Computed values

compound	space group	case	method	result	measured
rock salt CoH	-	j: 0.44, double counting: fixed, kelvin: 600	PBEsol+DMFT at 600 K with J = 0.44 eV and a fixed double counting	spectral weight on magnetic ions normalised to the total at the poorer edge of the DMFT energy gap, assigned 0 if there is no gap or a broad band sets it 0.0 %	-
CsKMn2P2	P4/nmm	-	DFT (r2SCAN)	computed lowest direct bandgap 1.12 eV	-
cubic Be3N2	-	-	DFT (r2SCAN)	volume 6.7 Å^3/atom	volume 6.75 Å³/atom (diffraction)
Al9Mn8Si7	P4mm	-	DFT (r2SCAN)	volume 12.2 Å^3/atom	-
Ce3Ga5	Cmcm	-	DFT (PBE)	max. atomic moment 0.45 μ_B; saturation magnetisation μ_0M_s 0.00 T; magnitude of the spin polarisation of the Fermi-level density of states 0.0 %; energy gain of the FM state over the most stable alternative spin configuration -1 meV per magnetic atom	-
Li6S9Sb4	C2/m	-	DFT (r2SCAN)	ρ_calc 3.23 g/cm3; energy relative to competing phases 41 meV/atom; E_coh per atom 3.29 eV atom⁻¹	-
CsNiSe3Ta	Cmcm	non-spin-polarized	DFT (r2SCAN)	bulk modulus K 45 GPa	-
CuF6Np	I4/m	-	DFT (r2SCAN)	computed band-gap energy 0.75 eV	-